First-principles data

Pd5CoCu4Bi2 (No. 8) | r2SCAN meta-GGA | magnetic moment 0.18 μB/atom
LaScPtCoZn4 (No. 38) | r2SCAN meta-GGA | ρ_calc 8.112 g/cc | mean nearest-neighbor separation 2.518 angstrom | a 7.505 angstrom | b lattice parameter 3.977 angstrom | unit-cell parameter c 9.594 angstrom | average Co-site bond length (9 nearest neighbors) 2.582 angstrom
C10H4N4S4 (No. 14), under 4 GPa | HSE06+D3 | calculated Eg (direct) 2.177 eV | mh* (harmonic average over directions) 0.863 m₀ [expt.: C10H4N4S4 (P21/c) at ambient pressure: optical gap = 2.61 eV (powder, diffuse reflectance)]
rock-salt InP (Fm-3m) | rSCAN | average volume per atom 20.6 Å³ per atom [expt.: InP (F-43m): volume = 25.27 Å³/atom (diffraction)]
In2Sc3GaN6 (No. 6) | DFT (PBEsol) | formation enthalpy -0.98 eV atom⁻¹
Zr2Au2Al3Ga (No. 69) | PET-MAD-S 1.6 (machine-learned potential) | shear modulus (VRH average) 57.49 GPa | Young's modulus (Voigt–Reuss–Hill average) 146.9 GPa | Poisson's ratio νH in the Hill approximation 0.278 | aggregate compressional wave velocity VP 4.616 km/s | aggregate shear-wave velocity VS 2.562 km/s | elastic-constant Debye temperature TD 328.9 K
Ni3Ga (No. 139) | RPA@PBEsol (remark: doubtful: it includes the strain energy of another functional's geometry) | formation enthalpy -0.29 eV atom⁻¹
Ru2CoNi2Al3 (No. 160) | DFT (PBEsol) | magnetic moment 0.31 μB/atom
YNiIn (No. 189), +1% (10-10) biaxial strain | r2SCAN meta-GGA | average volume per atom 20.2 Å³ per atom
Cs2InBiI6 (No. 146) | HSE06 hybrid DFT | calculated Eg (direct) 0.795 eV | mh* (harmonic average over directions) 0.074 m₀
LaCu4Sn2 (No. 140) | r2SCAN meta-GGA | bulk modulus K 99 GPa
RbScSSe (No. 160) | r2SCAN meta-GGA | elastic stiffness coefficient c13 26.38 GPa | elastic stiffness coefficient c33 92.89 GPa | elastic stiffness coefficient c44 29.94 GPa | Poisson's ratio νH in the Hill approximation 0.241 | aggregate compressional wave velocity VP 4.768 km/s | aggregate shear-wave velocity VS 2.784 km/s
PdPtNi2Si4 (No. 1) | LAK | average DOS within approximately ±0.4 eV of the Fermi level 0.294 states/eV per atom
CsLuCdS3 (No. 63) | DFT (PBEsol) | mh* (harmonic average over directions) 0.606 m₀
KIrO2 (No. 164) | SevenNet-0 (machine-learned potential) | average volume per atom 14.3 Å³ per atom
NbCu2 (No. 191) | HSE06 hybrid DFT (remark: without LO-TO splitting) | highest optical phonon frequency at Γ 240 cm⁻¹